Sn2Cd2S3Se (Pmm2) was studied in DFT (PBEsol), where its strong-absorption edge at α = 10 × 10⁴ cm⁻¹ equals 1.578 eV, its spectral reflectance at 589 nm equals 30.27 %, its optical constant n at 589 nm equals 2.686, its imaginary part of the refractive index at 589 nm equals 1.350, its optical constant n at 193 nm equals 1.233 and its imaginary part of the refractive index at 193 nm equals 1.970. MgPb3Se2Te2 (Cmm2) was studied in hybrid DFT (HSE06), where its strong-absorption edge at α = 10 × 10⁴ cm⁻¹ equals 1.942 eV, its spectral reflectance at 589 nm equals 45.55 %, its optical constant n at 589 nm equals 5.039, its imaginary part of the refractive index at 589 nm equals 0.740 and its imaginary part of the refractive index at 193 nm equals 1.574. Within DFT (PBEsol), YBiC$_{3}$N$_{6}$ (Cm) is found to have a strong-absorption edge at α = 10 × 10⁴ cm⁻¹ of 2.523 eV, a spectral reflectance at 589 nm of 24.84 %, an optical constant n at 589 nm of 2.987, an imaginary part of the refractive index at 589 nm of 0.001, an optical constant n at 193 nm of 1.847 and an imaginary part of the refractive index at 193 nm of 1.524. PbSnO3 (R3c) was studied in TASK, where its strong-absorption edge at α = 10 × 10⁴ cm⁻¹ equals 4.615 eV, its spectral reflectance at 589 nm equals 13.56 %, its optical constant n at 589 nm equals 2.166, its imaginary part of the refractive index at 589 nm equals 0.000, its optical constant n at 193 nm equals 2.846 and its imaginary part of the refractive index at 193 nm equals 1.051. Within DFT (r2SCAN), Zn$_{3}$InAlSe$_{6}$ (R3) (+1.5% equibiaxial strain in (0001)) is found to have a strong-absorption edge at α = 10 × 10⁴ cm⁻¹ of 3.204 eV, a spectral reflectance at 589 nm of 22.32 %, an optical constant n at 589 nm of 2.784, an imaginary part of the refractive index at 589 nm of 0.128, an optical constant n at 193 nm of 2.373 and an imaginary part of the refractive index at 193 nm of 2.006. Sr2AgCuS2F2 (P-4m2) was studied in hybrid DFT (HSE06), where its strong-absorption edge at α = 10 × 10⁴ cm⁻¹ equals 4.221 eV, its spectral reflectance at 589 nm equals 14.39 %, its optical constant n at 589 nm equals 2.223, its imaginary part of the refractive index at 589 nm equals 0.000, its optical constant n at 193 nm equals 2.247 and its imaginary part of the refractive index at 193 nm equals 1.078. BeMg$_{2}$SeTe$_{2}$ (Imm2) (+2.4% equibiaxial strain in (010)) was studied in DFT (PBEsol), where its strong-absorption edge at α = 10 × 10⁴ cm⁻¹ equals 3.306 eV, its spectral reflectance at 589 nm equals 23.57 %, its optical constant n at 589 nm equals 2.885, its imaginary part of the refractive index at 589 nm equals 0.073, its optical constant n at 193 nm equals 1.483 and its imaginary part of the refractive index at 193 nm equals 2.374. Within DFT (PBEsol), Sr$_{2}$Ca$_{2}$AsBiO (I4mm) (-3% equibiaxial strain in (110)) is found to have a strong-absorption edge at α = 10 × 10⁴ cm⁻¹ of 1.915 eV, a spectral reflectance at 589 nm of 35.98 %, an optical constant n at 589 nm of 3.825, an optical constant n at 193 nm of 1.231 and an imaginary part of the refractive index at 193 nm of 1.823. Within DFT (r2SCAN), Hf$_{2}$ZrSiO$_{8}$ (P$\bar{4}$2m) is found to have a strong-absorption edge at α = 10 × 10⁴ cm⁻¹ of 5.730 eV, a spectral reflectance at 589 nm of 13.18 %, an optical constant n at 589 nm of 2.140, an imaginary part of the refractive index at 589 nm of 0.000 and an optical constant n at 193 nm of 2.646. KCO2H (Cmcm) was studied in DFT (PBEsol), where its strong-absorption edge at α = 10 × 10⁴ cm⁻¹ equals 5.574 eV, its spectral reflectance at 589 nm equals 5.560 %, its optical constant n at 589 nm equals 1.617, its imaginary part of the refractive index at 589 nm equals 0.000, its optical constant n at 193 nm equals 1.475 and its imaginary part of the refractive index at 193 nm equals 0.681. tetragonal BiOBr (P4/nmm) (-4.5% biaxial strain in the (001) plane, other dimensions held) was studied in HSE06+D3, where its strong-absorption edge at α = 10 × 10⁴ cm⁻¹ equals 4.704 eV, its spectral reflectance at 589 nm equals 17.76 %, its optical constant n at 589 nm equals 2.457, its imaginary part of the refractive index at 589 nm equals 0.000, its optical constant n at 193 nm equals 2.789 and its imaginary part of the refractive index at 193 nm equals 1.959. As measured, BiOBr (layered BiOBr, P4/nmm) has a refractive index of 2.2 (nanostructure, at 1550 nm, in the basal plane, spectral ellipsometry). chalcopyrite CuGaSe$_{2}$ (+1.6% (110) biaxial strain, out-of-plane dimension fixed) was studied in DFT (PBEsol), where its strong-absorption edge at α = 10 × 10⁴ cm⁻¹ equals 1.381 eV, its spectral reflectance at 589 nm equals 32.83 %, its optical constant n at 589 nm equals 3.036, its imaginary part of the refractive index at 589 nm equals 1.338, its optical constant n at 193 nm equals 2.010 and its imaginary part of the refractive index at 193 nm equals 2.159. When unstrained CuGaSe2 (chalcopyrite, I-42d) is measured, the refractive index is 2.8. AlGeP (P3m1) was studied in hybrid DFT (HSE06), where its strong-absorption edge at α = 10 × 10⁴ cm⁻¹ equals 2.906 eV, its spectral reflectance at 589 nm equals 29.62 %, its optical constant n at 589 nm equals 3.372, its imaginary part of the refractive index at 589 nm equals 0.226, its optical constant n at 193 nm equals 1.776 and its imaginary part of the refractive index at 193 nm equals 3.072. Within DFT (PBEsol), chalcopyrite-type CuPN$_{2}$ (-2.4% equibiaxial strain in (001)) is found to have a strong-absorption edge at α = 10 × 10⁴ cm⁻¹ of 3.073 eV, a spectral reflectance at 589 nm of 23.16 %, an optical constant n at 589 nm of 2.856, an imaginary part of the refractive index at 589 nm of 0.001, an optical constant n at 193 nm of 2.218 and an imaginary part of the refractive index at 193 nm of 0.886. Ba$_{5}$As$_{2}$OSe (P4/mmm) was studied in TPSSh, where its strong-absorption edge at α = 10 × 10⁴ cm⁻¹ equals 2.025 eV, its spectral reflectance at 589 nm equals 29.19 %, its optical constant n at 589 nm equals 3.229, its imaginary part of the refractive index at 589 nm equals 0.596, its optical constant n at 193 nm equals 1.574 and its imaginary part of the refractive index at 193 nm equals 1.346. Within PBE0, SeO$_{2}$ (Pmc2$_{1}$) is found to have a strong-absorption edge at α = 10 × 10⁴ cm⁻¹ of 6.306 eV, a spectral reflectance at 589 nm of 10.58 %, an optical constant n at 589 nm of 1.964, an imaginary part of the refractive index at 589 nm of 0.000, an optical constant n at 193 nm of 3.164 and an imaginary part of the refractive index at 193 nm of 0.355. Measurements on SeO2 (P42/mbc) find a refractive index of 1.76 (at 589 nm). CsSrBi (P4/nmm) (1 GPa) was studied in DFT (r2SCAN), where its strong-absorption edge at α = 10 × 10⁴ cm⁻¹ equals 2.129 eV, its spectral reflectance at 589 nm equals 29.99 %, its optical constant n at 589 nm equals 3.357, its imaginary part of the refractive index at 589 nm equals 0.443, its optical constant n at 193 nm equals 0.991 and its imaginary part of the refractive index at 193 nm equals 1.090. Within DFT (PBEsol), stannite copper zinc germanium sulfide (applied [001]–[100] shear of +3%) is found to have a strong-absorption edge at α = 10 × 10⁴ cm⁻¹ of 1.511 eV, a spectral reflectance at 589 nm of 26.76 %, an optical constant n at 589 nm of 2.965, an imaginary part of the refractive index at 589 nm of 0.687, an optical constant n at 193 nm of 2.424 and an imaginary part of the refractive index at 193 nm of 1.937. Measurements on unstrained Cu2ZnGeS4 (I-4) find a refractive index of 2.65 (at 886 nm, variable-angle spectroscopic ellipsometry). Within DFT (r2SCAN), CaCu2ZrS4 (I222) (at 3 GPa) is found to have a strong-absorption edge at α = 10 × 10⁴ cm⁻¹ of 1.737 eV, a spectral reflectance at 589 nm of 32.38 %, an optical constant n at 589 nm of 3.287, an imaginary part of the refractive index at 589 nm of 1.032, an optical constant n at 193 nm of 1.683 and an imaginary part of the refractive index at 193 nm of 1.792. Within revTPSS, Mg8Si3GeO16 (Pm) is found to have a strong-absorption edge at α = 10 × 10⁴ cm⁻¹ of 5.486 eV, a spectral reflectance at 589 nm of 7.261 %, an optical constant n at 589 nm of 1.738, an imaginary part of the refractive index at 589 nm of 0.000, an optical constant n at 193 nm of 1.960 and an imaginary part of the refractive index at 193 nm of 0.251. Within DFT (r2SCAN), RbICl$_{6}$ (R$\bar{3}$m) is found to have a strong-absorption edge at α = 10 × 10⁴ cm⁻¹ of 2.325 eV, an optical constant n at 589 nm of 2.971, an optical constant n at 193 nm of 0.758 and an imaginary part of the refractive index at 193 nm of 0.000. Sc2PbZrO6 (R3) was studied in GW (G0W0@r2SCAN), where its strong-absorption edge at α = 10 × 10⁴ cm⁻¹ equals 4.811 eV, its spectral reflectance at 589 nm equals 14.52 %, its optical constant n at 589 nm equals 2.231, its imaginary part of the refractive index at 589 nm equals 0.000, its optical constant n at 193 nm equals 2.999 and its imaginary part of the refractive index at 193 nm equals 1.179. Within hybrid DFT (HSE06), CdTiSi$_{2}$O$_{7}$ (C2) is found to have a strong-absorption edge at α = 10 × 10⁴ cm⁻¹ of 4.891 eV, a spectral reflectance at 589 nm of 9.534 %, an optical constant n at 589 nm of 1.893, an imaginary part of the refractive index at 589 nm of 0.000, an optical constant n at 193 nm of 1.751 and an imaginary part of the refractive index at 193 nm of 0.625. Within mTASK, C5N4 (R3c) (+3% biaxial strain in the (11-20) plane) is found to have a strong-absorption edge at α = 10 × 10⁴ cm⁻¹ of 7.778 eV, a spectral reflectance at 589 nm of 4.914 %, an optical constant n at 589 nm of 1.570, an imaginary part of the refractive index at 589 nm of 0.000, an optical constant n at 193 nm of 1.867 and an imaginary part of the refractive index at 193 nm of 0.000. Within mBEEF, beta-BeO (+1% equibiaxial strain in (100)) is found to have a strong-absorption edge at α = 10 × 10⁴ cm⁻¹ of 8.992 eV, a spectral reflectance at 589 nm of 6.031 %, an optical constant n at 589 nm of 1.651, an imaginary part of the refractive index at 589 nm of 0.000, an optical constant n at 193 nm of 1.770 and an imaginary part of the refractive index at 193 nm of 0.000. Measurements on unstrained BeO (P63mc) find a refractive index of 1.724 (at 589 nm). ordered LaAl$_{0.5}$In$_{0.5}$O$_{3}$ (R$\bar{3}$) (at the lattice parameters of La$_{2}$ScAlO$_{6}$) was studied in GW (G0W0@PBE), where its strong-absorption edge at α = 10 × 10⁴ cm⁻¹ equals 6.869 eV, its spectral reflectance at 589 nm equals 11.05 %, its optical constant n at 589 nm equals 1.996, its imaginary part of the refractive index at 589 nm equals 0.000, its optical constant n at 193 nm equals 2.514 and its imaginary part of the refractive index at 193 nm equals 0.000. Within DFT (PBEsol), Ag2AsOF5 (Imm2) (-1% biaxial strain in the (001) plane) is found to have a strong-absorption edge at α = 10 × 10⁴ cm⁻¹ of 5.051 eV, a spectral reflectance at 589 nm of 7.109 %, an optical constant n at 589 nm of 1.722, an imaginary part of the refractive index at 589 nm of 0.076, an optical constant n at 193 nm of 1.871 and an imaginary part of the refractive index at 193 nm of 0.444. HfGe2SiO8 (Pmmn) was studied in DFT (PBEsol), where its strong-absorption edge at α = 10 × 10⁴ cm⁻¹ equals 4.224 eV, its spectral reflectance at 589 nm equals 13.84 %, its optical constant n at 589 nm equals 2.185, its imaginary part of the refractive index at 589 nm equals 0.004, its optical constant n at 193 nm equals 2.472 and its imaginary part of the refractive index at 193 nm equals 0.801. Within r2SCAN+D4, PICl$_{6}$ (P$\bar{4}$2$_{1}$m) (8 GPa) is found to have a strong-absorption edge at α = 10 × 10⁴ cm⁻¹ of 3.307 eV, a spectral reflectance at 589 nm of 15.94 %, an optical constant n at 589 nm of 2.329, an imaginary part of the refractive index at 589 nm of 0.000, an optical constant n at 193 nm of 1.583 and an imaginary part of the refractive index at 193 nm of 0.652. Ba$_{2}$MgSeO$_{6}$ (Fm$\bar{3}$m) (+2.4% equibiaxial strain in (001)) was studied in DFT (r2SCAN), where its strong-absorption edge at α = 10 × 10⁴ cm⁻¹ equals 6.078 eV, its spectral reflectance at 589 nm equals 13.47 %, its optical constant n at 589 nm equals 2.148, its imaginary part of the refractive index at 589 nm equals 0.138, its optical constant n at 193 nm equals 2.447 and its imaginary part of the refractive index at 193 nm equals 0.389. Hf$_{2}$SnS$_{4}$Se$_{2}$ (P3m1) (+1.5% equibiaxial strain in (0001)) was studied in r2SCANh, where its strong-absorption edge at α = 10 × 10⁴ cm⁻¹ equals 2.670 eV, its spectral reflectance at 589 nm equals 26.54 %, its optical constant n at 589 nm equals 3.125, its imaginary part of the refractive index at 589 nm equals 0.002, its optical constant n at 193 nm equals 2.485 and its imaginary part of the refractive index at 193 nm equals 1.703. Within QSGW, CdZrSi$_{2}$O$_{7}$ (C2) is found to have a strong-absorption edge at α = 10 × 10⁴ cm⁻¹ of 8.172 eV, a spectral reflectance at 589 nm of 6.460 %, an optical constant n at 589 nm of 1.682, an imaginary part of the refractive index at 589 nm of 0.000, an optical constant n at 193 nm of 1.859 and an imaginary part of the refractive index at 193 nm of 0.000.